MoCo₃ intermetallic (Pmmn) by SevenNet-0 (machine-learned potential) -> energy of formation -0.13 eV per atom [experimental value: MoCo3 (P63/mmc): formation enthalpy -21.2 kJ/mol (298 K, solid-electrolyte emf data)]
Cs2PbBrCl2I (Imm2) by hybrid DFT (HSE06) -> theoretical band gap 3.02 eV
BaHfS3 (Cmmm) by r2SCAN+SOC -> theoretical smallest direct gap 1.236 eV
hexagonal GST147, +1.6% uniaxial strain along [1-100] by HISS -> theoretical smallest direct gap 0.526 eV
Ti3TeSe (Cmcm) by HSE06+D3(BJ) -> volume 18.5 Å³ per atom
ruthenium platinum oxide RuPtO₄ (Cmmm), +2.4% biaxial strain in the (001) plane by DFT (LDA) -> theoretical band gap 0.00 eV
Pd₂In₃ intermetallic (P3̄m1), -1.6% biaxial strain in the (0001) plane by HSE03 -> theoretical band gap 0.00 eV
BeHg3S4 (P-43m) by hybrid DFT (HSE06) -> mean electron mass 0.14 electron masses
HfIrCu intermetallic (Cmcm), -1.6% biaxial strain in the (010) plane by PET-OMat-S (machine-learned potential) -> energy relative to the unstrained cell 6.898 meV/atom, mean in-plane stress, positive in tension -4.378 GPa
La₂S₂Te (Immm) by DFT-PBEsol -> bulk modulus 47 GPa
1T-ZrTe2 (P-3m1), +2% uniaxial strain along [11-20] by r2SCAN+D3(BJ) -> volume 31.1 Å³ per atom
Y₂PdAg intermetallic (P4/mmm) by PET-OMat-S (machine-learned potential) -> elastic constant C44 32.65 GPa, Poisson's ratio (Hill average) 0.344, longitudinal speed of sound in a polycrystal 3.905 km/s, transverse speed of sound in a polycrystal 1.906 km/s, elastic Debye temperature 224.4 K